Computed values

r2SCAN gives the In-Zn compound InZn2 (C2/m) an atomic volume of 18.2 Å^3/atom.
r2SCAN+D3(BJ) predicts that In2Se (indium(I) selenide) (P-3m1) has an atomic volume of 27.0 Å^3/atom.
MS-PBEl predicts that ZrNbSn2Sb2 (P4mm) has an atomic volume of 22.6 Å^3/atom.
r2SCAN+rVV10 predicts that CuCoP (copper cobalt phosphide) (F-43m) has an atomic volume of 12.0 Å^3/atom.
r2SCAN predicts that monoclinic hafnium oxide has an atomic volume of 11.5 Å^3/atom. Experimentally, it has a volume of 11.53 Å³/atom (diffraction).
HSE06 gives the Ti-Cu compound Ti3Cu2 (I4/mmm) (at 4 GPa) an atomic volume of 14.5 Å^3/atom.
PET-MAD-S 1.6 (machine-learned potential) gives Al4NPAs2 (P-42m) (+1% biaxial strain in the (001) plane) an atomic volume of 18.6 Å^3/atom.
rVV10 gives CsHI2 (C2/c) an atomic volume of 44.3 Å^3/atom.
rVV10 gives AlIn2GaTe2SeS (Cm) an atomic volume of 31.3 Å^3/atom.
PBEsol predicts that ordered Ga0.25Al0.75As (P-3m1) has an atomic volume of 18.3 Å^3/atom.
r2SCAN predicts that Cs2PtF4Cl2 (I4/mmm) (+1% uniaxial strain along [001]) has an atomic volume of 23.1 Å^3/atom.
r2SCAN predicts that CdHg2Te3 (I-4m2) has an atomic volume of 35.4 Å^3/atom.